Computed values

Formula & Symmetry & System & experiment & Functional & Result \\
\hline
Hf6Os5Hg & P4/mmm, No. 123 & - & - & DFT (PBEsol) & cell volume per atom 17.4 Å³/atom \\
Li2HfAs2 & P-3m1 & (0001) surface & - & r2SCAN+rVV10 & workfunction 2.49 eV \\
Zn2HfTiN4 & P3m1 & - & - & DFT (r2SCAN) & crystal density 7.56 g/cm³; energy of cohesion 5.21 eV per atom \\
YbLu3AlSiO9 & P2_1/c, No. 14 & - & - & DFT (r2SCAN) & modulus of rigidity 73 GPa; Young's modulus E 188 GPa \\
MnPtGa & F-43m & - & - & DFT (r2SCAN) & crystal density 10.01 g/cm³; formation energy ΔEcp relative to the most competing phases 107 meV/atom; energy of cohesion 4.47 eV per atom; N(EF) 0.43 per eV per atom \\
CoS & R3m, No. 160 & - & - & DFT (r2SCAN) & magnetic moment 0.00 μ_B/atom \\
HfI & P4/nmm & - & - & r2SCAN+D4 & crystal density 9.09 g/cm³; formation energy ΔEcp relative to the most competing phases 399 meV/atom; N(EF) 0.42 per eV per atom \\
2H-BaMnO3 & P6_3/mmc, No. 194 & - & - & r2SCAN+U & E_f -2.54 eV per atom \\
Sr2Br3F13 & P-1, No. 2 & gap: own, wavelength: 589, thickness: 500 & - & r2SCAN with independent particles and PBE0's gap, where absorption reaches 1 per μm & absorption onset (α = 1 μm⁻¹) 6.44 eV \\
KAlSb4 & Pnma & temperature: 600, bands: hse06, carriers: electrons, doping: 19 & - & AMSET without the carriers' screening of phonons (r2SCAN's bands fitted to HSE06's, with spin-orbit coupling) & Fröhlich scattering rate for electrons in the pristine material at 600 K 31.2 per ps; electron conductivity σn at 600 K (10¹⁹ electrons/cm³, AMSET) 248 S/cm; S (AMSET, ne = 10¹⁹ cm⁻³, T = 600 K) -244 uV/K \\
Hf11C8Cl6 & P3m1 & - & - & DFT (r2SCAN) & cell volume per atom 16.0 Å³/atom \\
BaAu2S2 & I4_1/amd, No. 141 & - & band gap = 2.49 eV & hybrid DFT (HSE06) & calculated E_gap 2.46 eV \\
Sc2NiCu & Fm-3m & spin-orbit: if heavy & - & phonons alone in r2SCAN, at 300 K & ρph(300 K) from r2SCAN with any SOC correction 16.40 μΩ-cm; electron MFP at 300 K (r²SCAN, incl. SOC correction if any) 5.2 nm \\
K3Au2 & P4_2/mnm, No. 136 & - & - & DFT (r2SCAN) & magnetic moment 0.00 μ_B/atom \\
TiW4 & R-3m, No. 166 & - & - & DFT (r2SCAN) & ⟨ε2^inter⟩ (λ = 800–2500 nm) 51.3; mean absorption cross section per unit volume of a small sphere in water at wavelengths from 700 to 1350 nm 3.7 μm² per μm³; mean absorption cross section per unit volume of a small sphere in water at wavelengths from 400 to 700 nm 11.3 μm² per μm³ \\
KHfSb & P4/nmm, No. 129 & - & - & DFT (r2SCAN) & crystal density 6.00 g/cm³; formation energy ΔEcp relative to the most competing phases 172 meV/atom; energy of cohesion 3.68 eV per atom; N(EF) 0.49 per eV per atom \\
orthorhombic MgSiN2 & Pna2_1, No. 33 & - & - & G0W0 with the Bethe-Salpeter equation (from r2SCAN) & lowest zero-momentum exciton energy EX (G0W0/BSE) 6.37 eV; calculated excitonic binding energy entering the optical bandgap 0.36 eV \\
YAg3OBr3Cl & P4/nmm, No. 129 & - & - & Meep, on r2SCAN with the gap of HSE06 & WGP extinction ratio at 193 nm 41.1 dB; wire-grid transmittance T at λ = 193 nm 28 % \\
HfMnCo2 & Fm-3m, No. 225 & - & - & DFT (r2SCAN) & magnetic moment 1.28 μ_B/atom \\
Sr3NdGe4O12 & Ia-3, No. 206 & - & - & r2SCAN+rVV10 & crystal density 5.38 g/cm³; formation energy ΔEcp relative to the most competing phases 119 meV/atom \\
Cs6PdTa4F28 & P-1 & - & - & r2SCAN+rVV10 & cell volume per atom 18.5 Å³/atom \\
LiRaN & P2_13, No. 198 & - & - & r2SCAN+rVV10 & modulus of rigidity 23 GPa; Young's modulus E 58 GPa \\
ScZrP2(110) & P4/mmm, No. 123 & - & - & DFT (r2SCAN) & γ_surf 0.81 J/m2 \\
Te4S & C2, No. 5 & - & - & phonons at Γ and the response to a field (r2SCAN+rVV10) & εs (AMSET input) 28.2; effective polar-optical-phonon (POP) energy 14 meV \\